Calculated properties

With r²SCAN+U, we obtain for tetratitanium heptaoxide (Ti4O7) (space group P1) a volume of 10.8 Å^3/atom. In experiments on Ti4O7 (P-1), the volume is 10.57 Å³/atom (diffraction).

With r2SCAN, we obtain for AgAlSnTe4 (space group I-4) a volume of 34.0 Å^3/atom.

With r2SCAN, we obtain for In2 N1 Ti2 (space group R-3m) a volume of 16.5 Å^3/atom.

With r2SCAN, we obtain for Co2 K1 Se3 (space group Cmcm) a volume of 24.9 Å^3/atom.